Calculated properties

PET-OMat-S (machine-learned potential) predicts that orthorhombic Ca3AgAu2PSb2 (Amm2, No. 38) has an energy of formation of -0.71 eV/atom.
HSE gives alpha-strontium metasilicate (remark: doubtful: it includes the strain energy of another functional's geometry) an energy of formation of -3.17 eV/atom. In the lab, SrSiO3 (C2/c) shows a formation enthalpy of -1633.9 kJ/mol, or -3.3868 eV/atom (298 K).
r²SCAN+rVV10 gives ZnTiO3 (Cmc21) an energy of formation of -2.65 eV/atom. Experiment gives ZnTiO3 (R-3) a formation enthalpy of -2.681 eV/atom (298 K).
mBEEF gives Ti3Se2 (I4/mmm) (remark: doubtful: it includes the strain energy of another functional's geometry) an energy of formation of -0.93 eV/atom.
BEEF-vdW gives Y4PtZn2Al (R-3m) (remark: doubtful: it includes the strain energy of another functional's geometry) an energy of formation of -0.62 eV/atom.
HSE gives HZn2BO4 (P21) an energy of formation of -1.80 eV/atom. In experiments on it, the formation enthalpy is -3030 kJ/mol for Zn4B2H2O8 (powder, solution calorimetry in hydrochloric acid).
rVV10 predicts that SbAsO3 (P21/c) has an energy of formation of -1.38 eV/atom.
SG4 predicts that rhombohedral Ti3Si4C7 (R3m, No. 160) (remark: doubtful: it includes the strain energy of another functional's geometry) has an energy of formation of -0.11 eV/atom.
HSE gives tetragonal CdZnSnPbAs4 (I-4, No. 82) (remark: doubtful: it includes the strain energy of another functional's geometry) an energy of formation of -0.15 eV/atom.
LDA gives a sheet of SiSbTe3 (R-3) (1 layer) (remark: doubtful: it includes the strain energy of another functional's geometry) an energy of formation of -0.02 eV/atom.
r²SCAN predicts that hexagonal Au-Ag-In compound Au3Ag2In3 (P6_3/mcm, No. 193) has an energy of formation of -0.19 eV/atom.
optB86b-vdW predicts that tetragonal Hf-Ag-Pd-Cu compound Hf4Ag3PdCu4 (I4mm, No. 107) (remark: doubtful: it includes the strain energy of another functional's geometry) has an energy of formation of -0.18 eV/atom.
r²SCAN+SOC predicts that tetragonal Ti5RhSb2 (titanium rhodium antimonide) (I4/mcm, No. 140) (remark: doubtful: it includes the strain energy of another functional's geometry) has an energy of formation of -0.58 eV/atom.
MACE-MPA-0 (machine-learned potential) gives monoclinic Ni-Cu compound Ni3Cu7 (C2/m, No. 12) an energy of formation of 0.02 eV/atom.
PET-OMAD-S (machine-learned potential) predicts that PtAg (R-3m) has an energy of formation of 0.00 eV/atom.
LDA gives monoclinic Al6PAs5 (Cm, No. 8) (remark: doubtful: it includes the strain energy of another functional's geometry) an energy of formation of -0.49 eV/atom.